We ran mBJ on NdFeO3 (Pnma) (geometry: r2SCAN+U) (remark: 4f levels left out) and found that its theoretical band gap is 2.61 eV. Experimentally, it has an optical gap of 2.06 eV (orthorhombic). When Cs3Sb2Br9 (P-3m1) (r2SCAN+rVV10 optimized structure) is calculated with HSE06, the theoretical band gap is 2.38 eV. Experiment gives it an optical gap of 2.3 eV (trigonal). When ZnS2 (Pa-3) (at the r²SCAN equilibrium geometry) is calculated with HSE06, the theoretical band gap is 2.50 eV. Experimentally, it has a band gap of 2.7 eV. We ran PBEsol on TlAsS2 (P21/c) and found that its theoretical band gap is 1.32 eV. Measurements on TlAsS2 (P21/c) find a band gap of 1.8 eV (lorandite). When Sn2Ta2O7 (Fd-3m) (at the r²SCAN equilibrium geometry) is calculated with G0W0 from PBE, the theoretical band gap is 2.56 eV. When pyrite-type NiSe2 (Pa-3) is calculated with HSE06, the theoretical band gap is 1.72 eV. We ran G0W0 from r²SCAN on PbF2 (Fm-3m) (at the r²SCAN equilibrium geometry) and found that its theoretical band gap is 7.14 eV. Measurements on it find a band gap of 5.0 eV (cubic). When TlHgCl3 (Pnma) (r2SCAN+rVV10 optimized structure) is calculated with LC-ωPBE, the theoretical band gap is 8.40 eV. In the lab, TlHgCl3 (Pnma) shows a band gap of 2.74 eV (single crystal, 292 K, optical absorption edge). We ran mBJ on Tl3CuNb2Se12 (P21/c) (on the r2SCAN+rVV10 structure) and found that its theoretical band gap is 1.24 eV. We ran G0W0 from HSE06 on wolframite-type MgWO4 (at the r²SCAN equilibrium geometry) and found that its theoretical band gap is 5.73 eV. In the lab, it shows an optical gap of 4.17 eV (at an unstated temperature, by ultraviolet–visible spectroscopy, on a sample made by solid-state reaction). When triclinic CuWO4 is calculated with r²SCAN+D3, the theoretical band gap is 1.19 eV. In experiments on it, the optical gap is 2.3 eV (from a fit that assumes an indirect gap, at room temperature, by optical absorption, on a single crystal). We ran evGW0 on ordoñezite (ZnSb2O6) (at the r²SCAN equilibrium geometry) and found that its theoretical band gap is 3.55 eV. As measured, ZnSb2O6 (P42/mnm) has a band gap of 3.35 eV (powder, UV-vis diffuse reflectance).